Simulation summary

Si8C7Ge (space group P3m1, #156) by MACE-MPA-0 (machine-learned potential) (remark: doubtful: it includes the strain energy of another functional's geometry) => formation energy -0.1 eV per atom
B2 AgSc (space group Pm-3m, #221) by optB88-vdW (remark: without LO-TO splitting) => highest zone-center phonon frequency 153 cm⁻¹
InCu7O4 (space group C2/m), -2% biaxial strain in the (001) plane by DFT (PBEsol) => lowest optical phonon at the zone centre (negative if imaginary) 32.35 cm⁻¹
D022 Al3Ta by DFT-LDA => density of states within about 0.2 eV of the Fermi level 0.148 states/eV per atom
Al2CuCo (space group P4/mmm, #123) by DFT (PBEsol) => formation energy -0.4 eV per atom
InCr6Y12 (space group R-3, #148) by DFT (PBE) => net magnetic moment 0.0 μB per atom
Co2Fe3Ti (space group Cmmm, #65), biaxially strained by -3% in the (010) plane, cell otherwise fixed by DFT (PBE) (remark: doubtful) => mean distance to the nearest neighbour 2.413 Å, shortest distance from Co to its first shell of neighbours 2.413 Å, longest distance from Co to its first shell of neighbours 2.862 Å
Zr2HfGeO8 (space group Cm, #8) by DFT (PBE) => volume 14 Å³ per atom
WTaTiN3 (space group Pm, #6), at 1.5 GPa by DFT (r2SCAN) => lattice constant a 5.738 Å, lattice constant b 2.888 Å, lattice constant c 7.536 Å, density 12.37 g/cm³, mean distance to the nearest neighbour 2.159 Å, shortest distance from Ti to its first shell of neighbours 2.153 Å
SiSb2 (space group Pa-3, #205) by PBE+D3 => lowest optical phonon at the zone centre (negative if imaginary) 56.82 cm⁻¹
Mn5Fe5B4Si2 (space group Cm) by PET-OMat-S (machine-learned potential) => lowest optical phonon at the zone centre (negative if imaginary) 169.8 cm⁻¹
ordered Ta0.5Nb0.5N (space group Imm2, #44) by DFT-LDA => bulk modulus 366 GPa
Ge2InSb3Se8 (space group C222) by DFT (r2SCAN) (remark: doubtful: it includes the strain energy of another functional's geometry) => formation energy -0.2 eV per atom
HfSiCSn (space group R3m, #160) by PBE+rVV10L => density of states within about 0.2 eV of the Fermi level 0.533 states/eV per atom, mean Fermi velocity 3.662 10⁵ m/s
Zr3Ge3N8 (space group C2, #5) by GLLB-SC => mean electron effective mass 0.78 electron masses
HfTiO4 (space group Pc), -0.75% uniaxial strain along [001] by rev-vdW-DF2 => calculated band gap 3.2 eV [expt.: HfTiO4 (orthorhombic, Pbcn): optical gap = 3.42 eV (nanostructure, nanocrystalline sputtered film, allowed indirect transition, optical transmission)]
IrPbPAs (space group P3m1, #156) by DFT (r2SCAN) => density of states within about 0.2 eV of the Fermi level 0.385 states/eV per atom, mean Fermi velocity 6.910 10⁵ m/s
AlGaIn2N4 (space group P3m1, #156) by GW (G₀W₀@PBE) => calculated band gap 0.9 eV
MoHf4W3Si8 (space group Pm, #6) by DFT (PBEsol) => volume 15 Å³ per atom
Pb2Ga3Mn5 (space group Cmcm, #63) by DFT (PBE) => volume 17 Å³ per atom
Cd7Ge (space group P4/mmm, #123) by DFT (PBE) => volume 22 Å³ per atom
orthorhombic NaBF4 by PET-MAD-S 1.6 (machine-learned potential) => volume 12 Å³ per atom [expt.: volume = 12.11 Å³/atom (diffraction)]
HfTa2MoC4 (space group R3m) by DFT (r2SCAN) => volume 11 Å³ per atom
ordered In0.5Al0.5Sb (space group P-4m2, #115) by WC => volume 32 Å³ per atom
PtZrS2Se2, isolated sheet, uniaxial strain of +0.75% in the sheet plane, transverse to the shortest primitive vector by DFT (PBE) => hole mass (harmonic mean over directions) 0.350 m_e, energy relative to the unstrained cell 0.323 meV/atom, uniaxial stress, positive in tension 0.405 N/m
Mo6FeSe8 (space group R-3) by DFT (PBEsol) => formation energy -0.4 eV per atom
CuMo (space group P4/mmm, #123) by MACE-MPA-0 (machine-learned potential) => shear modulus (Hill average) 56.79 GPa, Young's modulus (Hill average) 157.5 GPa, Poisson's ratio (Hill average) 0.387, longitudinal speed of sound in a polycrystal 5.683 km/s, transverse speed of sound in a polycrystal 2.441 km/s, elastic Debye temperature 341.6 K
CoFeMn2 (space group Immm, #71), biaxially strained by +1.6% in the (001) plane by PET-OMat-S (machine-learned potential) => volume 11 Å³ per atom
TiSiC2 (space group P3m1, #156), biaxially strained by +2% in the (0001) plane, cell otherwise fixed by DFT (PBEsol) => static dielectric constant 20
Al8Cu3Ir (space group C222, #21), biaxially strained by +3% in the (001) plane, cell otherwise fixed by DFT (PBE) (remark: doubtful) => energy relative to the unstrained cell 19.95 meV/atom
B3P2As (space group Cm, #8) by GFN1-xTB (tight binding) (remark: without LO-TO splitting) => highest zone-center phonon frequency 768 cm⁻¹
Cd4Te3Se (space group P-43m), +3% biaxial strain in the (111) plane by PET-OMAD-S (machine-learned potential) => lowest optical phonon at the zone centre (negative if imaginary) 38.20 cm⁻¹